Fe5GaCd2 in P4/mmm
functional: PBEsol
N(E) within ~0.4 eV of E$_{F}$: 0.880 states/eV per atom
DOS spin polarization near E$_{F}$: -48.82 %
largest local spin magnetic moment μ$_{spin}$: 2.725 μ_B

In$_{5}$AlP$_{4}$Bi$_{2}$ in P3m1
functional: PBEsol
N(E) within ~0.4 eV of E$_{F}$: 0.202 states/eV per atom

UAu$_{2}$ in Cmmm
functional: BEEF-vdW
N(E) within ~0.4 eV of E$_{F}$: 1.595 states/eV per atom
largest local spin magnetic moment μ$_{spin}$: 2.784 μ_B
experimental value: UAu2 (P6/mmm): ordered moment 1 μB (for U, 2 K, magnetometry and neutron diffraction)

Sb$_{5}$BP$_{6}$ in C2/m
functional: r²SCAN
N(E) within ~0.4 eV of E$_{F}$: 0.149 states/eV per atom

Au$_{2}$InPd$_{7}$Sn$_{2}$ in Cm, in the unit cell of Au$_{2}$AgPd$_{7}$Sn$_{2}$
functional: SCAN+rVV10
N(E) within ~0.4 eV of E$_{F}$: 0.414 states/eV per atom

HfFe$_{2}$Pd$_{9}$ in P4/mmm, (110) in-plane biaxial strain of +2%, no out-of-plane cell relaxation
functional: HSE12s
N(E) within ~0.4 eV of E$_{F}$: 0.305 states/eV per atom
DOS spin polarization near E$_{F}$: -18.75 %
largest local spin magnetic moment μ$_{spin}$: 4.102 μ_B

HfZrN2 in C2/m
functional: PBEsol
N(E) within ~0.4 eV of E$_{F}$: 0.310 states/eV per atom

MnFeCo$_{20}$Ni$_{2}$ in Amm2
functional: PBEsol
remark: doubtful
N(E) within ~0.4 eV of E$_{F}$: 1.065 states/eV per atom
DOS spin polarization near E$_{F}$: -32.14 %
largest local spin magnetic moment μ$_{spin}$: 2.277 μ_B